| compound | symmetry | system | experiment | functional | volume [Å³ per atom] |
|---|---|---|---|---|---|
| LaCuTeSe | P2_1/m | - | - | r2SCAN | 27 |
| MgRh4Al3 | I4/mmm | - | - | r2SCAN | 14 |
| BaCa(CO3)2 | R32 | - | BaCa(CO3)2 (P21): volume 13.45 Å³/atom (diffraction) | r2SCAN | 14 |
| strontium metatantalate (SrTa2O6) | P4/mmm | - | SrTa2O6 (Pnma): volume 13.12 Å³/atom (diffraction) | HSE06 | 14 |
| Cs2NaAsO4 | P2_1/m | - | volume 19.27 Å³/atom (diffraction) | r2SCAN | 19 |
| HfAu2 | I4/mmm | - | - | r2SCAN | 18 |
| NbMoIr5Pt | Amm2 | - | - | LDA | 14 |
| LaBi3O4S2 | Pm | - | - | PBEsol | 18 |
| NaLiCu2O4 | P-1 | - | - | r2SCAN | 10 |
| Rb4Au3Se3Br | P-6m2 | - | - | r²SCAN+rVV10 | 33 |
| trisodium phosphate (Na3PO4) | Cc | - | - | r2SCAN | 13 |
| BaGa2I4 | I4/mmm | - | - | r²SCAN+rVV10 | 42 |
| RbB2F7 | P21 | - | - | r²SCAN+rVV10 | 14 |
| Rb2WCl6 | I4/mmm | - | Rb2WCl6 (Fm-3m): volume 27.42 Å³/atom (293 K, diffraction) | r²SCAN+rVV10 | 27 |
| YSc3Cu2 | P4/mmm | - | - | r2SCAN | 21 |
| Ni5GaSb | P4/mmm | - | - | r2SCAN | 13 |
| AlTi4N5 | P3m1 | treated as non-magnetic | - | r2SCAN | 10 |
| Na5Bi4 | Immm | - | - | r²SCAN+rVV10 | 28 |
| Li3H2 | P-3m1 | - | - | r2SCAN | 10 |
| YIn2AsSe3 | P3m1 | - | - | HSE06+D3 | 28 |
| cesium tetrabromopalladate(II) (Cs2PdBr4) | P4/mmm | - | - | r²SCAN+rVV10 | 41 |
| thallium hexafluorosilicate (Tl2SiF6) | Fm-3m | - | - | r2SCAN | 17 |
| KInCl3 | P312 | - | - | r2SCAN | 36 |
| Hf2H | P3m1 | - | - | rev-vdW-DF2 | 16 |
| LiN | Immm | - | - | r2SCAN | 9 |
| Nb3MoC4 | R-3m | - | - | r2SCAN | 11 |
| SrSnGe | P3m1 | - | - | PBEsol | 28 |
| bismuth chromite (BiCrO3) | R3c | - | BiCrO3 (C2/c): volume 11.78 Å³/atom (7 K, diffraction) | r2SCAN | 12 |
| SbNS2F6 | C2/m | - | - | r²SCAN+D4 | 16 |
| Sc2Mg3Ru | P4/mmm | - | - | r2SCAN | 21 |
| Lu2ThS | R-3m | - | - | r2SCAN | 26 |
| BaBiH | I4/mmm | - | - | r²SCAN+rVV10 | 31 |